Fe3Co2Ni (Cmmm)
functional: revPBE
mean density of states in a window of roughly ±0.2 eV centred on EF: 0.876 states/eV per atom
spin polarisation near the Fermi level: -70.05 %
highest spin moment of any atom: 2.698 μB

HgGa5 (P-6m2)
functional: LDA
mean density of states in a window of roughly ±0.2 eV centred on EF: 0.383 states/eV per atom

CaMgHf2P4 (P4/mmm, No. 123), +2.25% shear strain between [110] and [001]
functional: LDA
remark: doubtful
mean density of states in a window of roughly ±0.2 eV centred on EF: 0.235 states/eV per atom

TaVSe5 (I4mm, No. 107), at 4 GPa
functional: PBE
mean density of states in a window of roughly ±0.2 eV centred on EF: 0.631 states/eV per atom

ordered Sn0.5Ge0.25Si0.25 (Pmm2, No. 25)
functional: r2SCAN
remark: doubtful
mean density of states in a window of roughly ±0.2 eV centred on EF: 0.030 states/eV per atom

TaNbCN (P63mc), +0.8% biaxial strain in the (0001) plane
functional: LAK
mean density of states in a window of roughly ±0.2 eV centred on EF: 0.270 states/eV per atom

CaHfNi4Si4 (C2/m)
functional: PBE
mean density of states in a window of roughly ±0.2 eV centred on EF: 0.610 states/eV per atom

rock-salt InN (Fm-3m)
functional: PBEsol
mean density of states in a window of roughly ±0.2 eV centred on EF: 0.021 states/eV per atom
shear modulus (VRH average): 104.9 GPa
VRH Young's modulus: 263.3 GPa
elastic stiffness constant C11: 287.9 GPa
elastic stiffness constant C12: 124.9 GPa
elastic stiffness constant C44: 124.1 GPa

ordered Sn0.5Ge0.5 (F-43m, No. 216)
functional: PW91
mean density of states in a window of roughly ±0.2 eV centred on EF: 0.062 states/eV per atom

TaWMoRu (F-43m, No. 216), +2% biaxial strain in the (001) plane
functional: PBEsol
mean density of states in a window of roughly ±0.2 eV centred on EF: 0.806 states/eV per atom
Fermi velocity averaged over the Fermi surface: 3.701 10⁵ m/s
E(ε) − E(0): 18.23 meV per atom
mean in-plane stress σ∥ (positive = tensile): 9.297 GPa

Ga2NAs (P3m1, No. 156)
functional: revPBE
mean density of states in a window of roughly ±0.2 eV centred on EF: 0.146 states/eV per atom

Ni3Fe (Pmmn, No. 59)
functional: r2SCAN
mean density of states in a window of roughly ±0.2 eV centred on EF: 0.699 states/eV per atom
spin polarisation near the Fermi level: -62.44 %
highest spin moment of any atom: 3.048 μB
experiment: Ni3Fe (Cu3Au type, Pm-3m): ordered moment = 2.99 μB (for Fe, ordered state)

FeCoPt2 (F-43m, No. 216)
functional: PBEsol
mean density of states in a window of roughly ±0.2 eV centred on EF: 1.090 states/eV per atom
Fermi velocity averaged over the Fermi surface: 2.554 10⁵ m/s
spin polarisation near the Fermi level: -49.84 %
highest spin moment of any atom: 3.019 μB

TaInSe2 (P-6m2, No. 187), on the lattice of TaInS2
functional: PW91
mean density of states in a window of roughly ±0.2 eV centred on EF: 0.310 states/eV per atom
Fermi velocity averaged over the Fermi surface: 4.601 10⁵ m/s

ordered TiSi0.5Ge0.5 (Pmmm, No. 47), +3% shear strain between [010] and [001]
functional: PBE+SOC
mean density of states in a window of roughly ±0.2 eV centred on EF: 0.556 states/eV per atom

NiAgAl6 (P-6m2, No. 187)
functional: PBEsol
mean density of states in a window of roughly ±0.2 eV centred on EF: 0.509 states/eV per atom

C40 TaSi2 (P6422, No. 181), +3% uniaxial strain along [1-100]
functional: r2SCAN
mean density of states in a window of roughly ±0.2 eV centred on EF: 0.319 states/eV per atom
E(ε) − E(0): 13.48 meV per atom
uniaxial normal stress (compression negative): 9.594 GPa

Hf2Ta3C5 (R-3m), +0.5% uniaxial strain along [1-100]
functional: PW91
mean density of states in a window of roughly ±0.2 eV centred on EF: 0.255 states/eV per atom

WBC (P-6m2, No. 187)
functional: PBEsol
mean density of states in a window of roughly ±0.2 eV centred on EF: 0.510 states/eV per atom
Fermi velocity averaged over the Fermi surface: 5.162 10⁵ m/s

ordered Co2Ge0.5Si0.5 (P-6m2, No. 187)
functional: r2SCAN
mean density of states in a window of roughly ±0.2 eV centred on EF: 0.813 states/eV per atom

fluorite-type PtAl2 (Fm-3m, No. 225)
functional: PBE
mean density of states in a window of roughly ±0.2 eV centred on EF: 0.398 states/eV per atom
Fermi velocity averaged over the Fermi surface: 9.857 10⁵ m/s

Pb2FeN2 (I4/mmm, No. 139)
functional: r2SCAN+rVV10
mean density of states in a window of roughly ±0.2 eV centred on EF: 0.344 states/eV per atom
highest spin moment of any atom: 3.301 μB

V3S4Se2 (P-3m1, No. 164)
functional: PBE
mean density of states in a window of roughly ±0.2 eV centred on EF: 0.552 states/eV per atom
spin polarisation near the Fermi level: -0.51 %
highest spin moment of any atom: 0.739 μB

WReSSe3, sheet, -1.5% biaxial strain in its plane
functional: r2SCAN
mean density of states in a window of roughly ±0.2 eV centred on EF: 0.362 states/eV per atom

Ti (I4/mmm)
functional: PBEsol
mean density of states in a window of roughly ±0.2 eV centred on EF: 2.021 states/eV per atom
Fermi velocity averaged over the Fermi surface: 3.062 10⁵ m/s

La2TiCoO6 (Fm-3m, No. 225)
functional: PBEsol
mean density of states in a window of roughly ±0.2 eV centred on EF: 0.224 states/eV per atom
spin polarisation near the Fermi level: 98.16 %
highest spin moment of any atom: 0.876 μB
experiment: La2TiCoO6 (P21/c): ordered moment = 2.88 μB (for Co, 1.5 K, neutron powder diffraction)

ordered FeSe0.5Te0.5 (P-6m2, No. 187)
functional: LDA
mean density of states in a window of roughly ±0.2 eV centred on EF: 0.996 states/eV per atom
spin polarisation near the Fermi level: -10.28 %
highest spin moment of any atom: 1.410 μB

Ru3Co2Ni (P-3m1, No. 164), on the lattice of Fe3Co2Ni
functional: revPBE
mean density of states in a window of roughly ±0.2 eV centred on EF: 1.266 states/eV per atom
spin polarisation near the Fermi level: -35.29 %
highest spin moment of any atom: 1.195 μB

Co2GeSi (P4/mmm), at 8 GPa
functional: BLYP
mean density of states in a window of roughly ±0.2 eV centred on EF: 0.578 states/eV per atom
Fermi velocity averaged over the Fermi surface: 3.555 10⁵ m/s
spin polarisation near the Fermi level: -7.36 %
highest spin moment of any atom: 0.435 μB

YNi2Si2 (I4/mmm, No. 139), +1.6% uniaxial strain along [100]
functional: PBE
mean density of states in a window of roughly ±0.2 eV centred on EF: 0.598 states/eV per atom

Ni4Mg3Si3 (Pm, No. 6), on the lattice of Ni4Cd3Si3
functional: PBEsol
mean density of states in a window of roughly ±0.2 eV centred on EF: 0.283 states/eV per atom

Sb4P3As (Amm2, No. 38), on the lattice of In4P3As
functional: PBE
mean density of states in a window of roughly ±0.2 eV centred on EF: 0.449 states/eV per atom